{"compound": "AlGa3P4", "space_group": "No. 215", "method": "PET-OMat-S (machine-learned potential)", "isotropic average of the lattice thermal conductivity tensor at 300 K [W m-1 K-1]": 49.82, "average κL at 300 K (isotopically pure) [W m-1 K-1]": 51.31}
{"compound": "CHfPTi", "space_group": "No. 123", "method": "SevenNet-0 (machine-learned potential)", "elastic tensor component C44 [GPa]": 75.46, "ν_VRH": 0.261, "vL (polycrystal) [km s⁻¹]": 6.655, "S-wave velocity of the polycrystalline material [km s⁻¹]": 3.784, "θD^el [K]": 512.1}
{"compound": "L12 GeNi3", "system": "+0.8% uniaxial deformation along [111]", "method": "PBE", "remark": "doubtful", "density of electronic states g(E) within roughly 0.2 eV on either side of the Fermi level [states/eV per atom]": 0.500}
{"compound": "antifluorite potassium telluride", "method": "r2SCAN", "V/N [A^3/atom]": 46, "experimental value": "volume 45.15 Å³/atom (diffraction)"}
{"compound": "Ta2PtAl5", "space_group": "P4/mmm", "method": "PET-OMAD-S (machine-learned potential)", "elastic tensor component C44 [GPa]": 71.78, "ν_VRH": 0.290, "vL (polycrystal) [km s⁻¹]": 5.119, "S-wave velocity of the polycrystalline material [km s⁻¹]": 2.783, "θD^el [K]": 368.6}
{"compound": "4H-silver", "system": "-3% (0001) biaxial strain", "method": "EAM (force field)", "V/N [A^3/atom]": 17, "experimental value": "unstrained Ag (P63/mmc): volume 18.04 Å³/atom (diffraction)"}
{"compound": "HfSe4Sn", "space_group": "No. 82", "method": "PBEsol", "isotropic shear modulus μ (Hill approximation) [GPa]": 7.54, "Hill-averaged Young's modulus [GPa]": 19.16, "elastic tensor component C11 [GPa]": 19.49, "elastic tensor component C12 [GPa]": 5.97, "elastic tensor component C13 [GPa]": 14.84}
{"compound": "Al3GaSb4", "space_group": "No. 115", "method": "PBEsol", "mh* (harmonic average over directions) [m_e]": 0.136, "isotropic shear modulus μ (Hill approximation) [GPa]": 29.42, "Hill-averaged Young's modulus [GPa]": 74.58, "elastic tensor component C11 [GPa]": 98.25, "elastic tensor component C12 [GPa]": 22.51}